Computed values

Formula & Symmetry & Case & Functional & Remark & Result & expt. \\
\hline
tetragonal WO3 & P4/ncc & +3% uniaxial strain along [110], other dimensions held & PBEsol & without LO-TO splitting & highest phonon wavenumber at q = 0 (without LO–TO splitting) 1062 1/cm & - \\
Sr$_{4}$Sb$_{2}$O & #107 & - & PBEsol & - & unit-cell edge length a 4.919 angstrom; unit cell dimension c 17.20 angstrom; ρ$_{calc}$ 4.869 g/cm3; avg. NN distance r$_{NN}$ 2.837 angstrom; minimum distance from O to its nearest neighbors 2.465 angstrom; d$_{max}$ from O to its first coordination shell 2.656 angstrom & - \\
CaAl$_{2}$Ge$_{2}$O$_{8}$ & #147 & - & r2SCAN+D3(BJ)-ATM & - & calculated E$_{gap}$ 4.53 eV & - \\
VRuP & #216 & on the lattice of VRuAs & r2SCAN & without LO-TO splitting & highest phonon wavenumber at q = 0 (without LO–TO splitting) 274 1/cm & - \\
YPtAu2 & I4/mmm & - & BEEF-vdW & - & E$_{f}$ -0.77 eV atom⁻¹ & - \\
InGa$_{3}$P$_{3}$Sb & #6 & +2.25% shear strain between [010] and [100] & HSE06 & - & lowest optical-branch frequency at the BZ center (negative for an imaginary mode) 50.73 1/cm & - \\
CdZn$_{3}$Se$_{2}$Te$_{2}$ & #6 & - & Stillinger-Weber (force field) & - & G$_{VRH}$ 28.52 GPa; E$_{VRH}$ 74.45 GPa; ν$_{VRH}$ 0.305; polycrystalline longitudinal elastic wave velocity v$_{l}$ 4.264 km s⁻¹; shear sound speed (polycrystalline) 2.257 km s⁻¹; θ$_{D}$ from the mean sound velocity 251.1 K & - \\
PtSb2 & Fm-3m & - & r2SCAN+rVV10 & - & E$_{f}$ -0.22 eV atom⁻¹ & PtSb2 (Pa-3): formation enthalpy -161 kJ/mol, or -0.556 eV per atom (at 298 K, by direct synthesis calorimetry) \\